When Ba2GeO4 [I4/mmm] is calculated with MACE-MPA-0 (machine-learned potential), the volume is 15.4 Å3/atom.

When InGa₃Al₂As₆ [No. 25] is calculated with DFT (LDA), the volume is 23.1 Å3/atom.

We ran MACE-MPA-0+D3(BJ) (machine-learned potential) on thortveitite-type Sc2Ge2O7 [C2/m] and found that its volume is 12.6 Å3/atom.

When Si4GeSn3 [R3m] (+1% biaxial strain in the (0001) plane) is calculated with hybrid DFT (HSE06), the volume is 26.0 Å3/atom.

When CdSiN₂ [No. 122] (+1.2% equibiaxial strain in (001)) is calculated with hybrid DFT (HSE06), the volume is 11.8 Å3/atom.

When Ca2CuO2I [R-3m] is calculated with LDA+U, the volume is 19.3 Å3/atom.

We ran DFT (LDA) on Sc₂TiGeO₇ [No. 8] and found that its volume is 12.3 Å3/atom.

When Sc₃Pt₂Mg [No. 123] is calculated with vdW-DF-C09, the volume is 18.6 Å3/atom.

When Sr₄Ir₄CdInSi₂ [No. 107] is calculated with hybrid DFT (HSE06), the volume is 24.5 Å3/atom.

When BeO [P42/mnm] (+2% uniaxial strain along [110]) is calculated with DFT-PBEsol, the volume is 7.2 Å3/atom. In experiments on unstrained BeO (P42/mnm), the volume is 6.97 Å³/atom (diffraction).

When LaYCu₂In₆ [No. 38] is calculated with DFT (r2SCAN), the volume is 23.3 Å3/atom.

We ran DFT (r2SCAN) on ScInGa₂N₄ [No. 166] (-1.2% equibiaxial strain in (0001)) and found that its volume is 10.5 Å3/atom.

We ran DFT (LDA) on SnTiSe₂Te₂ [No. 156] and found that its volume is 25.0 Å3/atom.

We ran hybrid DFT (HSE06) on Mg₃Hg₂Te₅ [No. 160] (P = 1 GPa) and found that its volume is 33.5 Å3/atom.

We ran DFT (r2SCAN) on InGaO3 [R3c] and found that its volume is 11.0 Å3/atom. Measurements on InGaO3 (P63/mmc) find a volume of 11.42 Å³/atom (diffraction).

We ran PET-OMAD-S (machine-learned potential) on Zn5S4Te [P3m1] (-3% uniaxial strain along [1-100]) and found that its volume is 20.6 Å3/atom.

When RuCo₂GeSi₂ [No. 99] is calculated with HISS, the volume is 11.4 Å3/atom.

We ran DFT-PBEsol on WCu₄Al [No. 65] and found that its volume is 12.6 Å3/atom.

When IrNi₂Ge₄ [No. 166] is calculated with MACE-MPA-0 (machine-learned potential), the volume is 15.5 Å3/atom.

When HfTa3P2 [I4mm] is calculated with DFT (r2SCAN), the volume is 16.4 Å3/atom.

When InGa₅N₆ [No. 156] is calculated with r2SCAN+D4, the volume is 11.9 Å3/atom.

When Sn2TaSb3O12 [P1] is calculated with MACE-MPA-0 (machine-learned potential), the volume is 13.6 Å3/atom.

We ran DFT-PBEsol on Nb2MoRu4Cu [P4/mmm] and found that its volume is 14.4 Å3/atom.

When InAl₄BiSb₄ [No. 8] is calculated with DFT-PBEsol, the volume is 30.7 Å3/atom.